Formula & Space group & Theory & Remark & Result & expt. \\
\hline
BaMn$_{2}$Sb$_{2}$ & I4/mmm & vdW-DF3-opt2 & - & volume 26.1 Å³/atom & - \\
B2 ScPd & - & BLYP & - & lattice constant a 3.356 Å & a = 3.283 Å (CsCl type) \\
Cu$_{4}$O$_{3}$ & I4$_{1}$/amd & HSE06 & - & computed least direct gap 2.49 eV & Cu4O3 (paramelaconite, I41/amd): smallest direct gap 1.37 eV (film, 300 K, UV-Vis-NIR transmission and reflectance) \\
delafossite copper(I) chromite & - & r²SCAN+D3 & - & isotropic shear modulus 59.4 GPa; isotropic Young's modulus 160 GPa; isotropic Poisson's ratio 0.348; elastic constant C11 238 GPa; elastic constant C12 84.1 GPa; elastic constant C13 143 GPa & C11 242 GPa (experimental value quoted from Aktas et al.) \\
BaNd$_{2}$Ti$_{3}$O$_{10}$ & P2$_{1}$/m & r²SCANh & it relaxed far from the starting structure; 4f levels left out & computed band gap 3.68 eV & - \\
α-MnAs & P63/mmc & SCAN & - & lattice constant a 3.736 Å; lattice constant c 5.634 Å & a = 3.722, c = 5.702 Å (NiAs type, 298 K) \\
rock-salt rubidium fluoride & Fm-3m & PBE0 & of the electrons alone, at long wavelengths & refractive index 1.40; birefringence 0.000 & refractive index 1.396 (cubic, at 589 nm) \\
NiB (nickel monoboride) & Cmcm & RPBE & - & formation energy -0.23 eV/atom & formation enthalpy -46.4 kJ/mol, or -0.24 eV/atom (orthorhombic, 298 K) \\
Pb$_{5}$S$_{2}$I$_{6}$ & C2/m & r²SCAN0 & - & formation energy -0.77 eV/atom & - \\
A15 vanadium-gallium & - & AM05 & - & formation energy -0.21 eV/atom & - \\
LuN & Fm-3m & RPBE & - & formation energy -1.58 eV/atom & formation enthalpy -72.2 kcal/mol (NaCl type) \\
ZnAl2O4 spinel & Fd-3m & PBE & the highest of several & LO phonon at Γ 787 cm⁻¹ & - \\
MgIn$_{2}$S$_{4}$ (magnesium thioindate) & Imma & revPBE & - & formation energy -0.77 eV/atom & - \\
B1 manganese monoxide & - & vdW-DF2 & - & lattice constant a 4.521 Å & a = 4.445 Å (rocksalt, 300 K, diffraction) \\
RbFeMo$_{2}$O$_{8}$ (rubidium iron molybdate) & P-3m1 & revPBE & - & formation energy -1.83 eV/atom & - \\
cerussite (PbCO3) & Pnma & r²SCAN+rVV10 & - & cohesive energy 5.40 eV per atom & cohesive energy 2358.3 kJ/mol (298 K) \\